Computed values

[PBEsol] Hf2PtNiGe2 (space group P-4m2), +2% biaxial strain parallel to (001): elastic strain energy = 9.854 meV/atom, mean biaxial stress (tension positive) = 4.474 GPa
[MACE-MPA-0 (machine-learned potential)] LaRu3Si2 (space group P6/mmm), uniaxial strain ε = +1.5% along [0001]: elastic strain energy = 1.160 meV/atom, uniaxial stress (tension positive) = 1.434 GPa
[GFN1-xTB (tight binding)] Ga2AlP3 (space group P3m1), uniaxial strain ε = -1% along [0001]: elastic strain energy = 0.790 meV/atom, uniaxial stress (tension positive) = -1.173 GPa
[PBEsol] TiTa2Co9 (space group P4/mmm), at 7.5 GPa: lattice parameter along the a axis = 3.538 angstrom, c = 10.59 angstrom, theoretical density = 11.78 g/cm^3, mean nearest-neighbor separation = 2.484 angstrom, minimum distance from Ta to its nearest neighbors = 2.502 angstrom, maximum first-shell bond length around tantalum = 2.521 angstrom
[PBE+D3(BJ)] cubic InN: atomic volume = 16.0 Å³ per atom; vs measured: InN (P63mc): volume 15.39 Å³/atom (diffraction)
[PBEsol] CuAu-ordered In0.5Ga0.5P (space group P-4m2): atomic volume = 22.6 Å³ per atom
[PW91] SrPbHf2S6 (space group Amm2): computed direct gap E_g,dir = 1.009 eV
[PET-MAD-S 1.6 (machine-learned potential)] PtPdSi2 (space group Pmn21), +1% uniaxial strain along [010]: atomic volume = 15.0 Å³ per atom
[PBE] ZrGeO4 (space group P4/nbm): formation energy from the elements = -2.45 eV per atom
[PBE] FeCoPtNi (space group Pmmm), uniaxial strain ε = -1.6% along [001] (remark: doubtful): average electron speed at the Fermi level = 3.489 10⁵ m/s
[PBE] Lu4GaNbO10 (space group Cc): computed E_g = 3.43 eV
[SevenNet-0 (machine-learned potential)] ScMo2Cr (space group P2/m): atomic volume = 16.3 Å³ per atom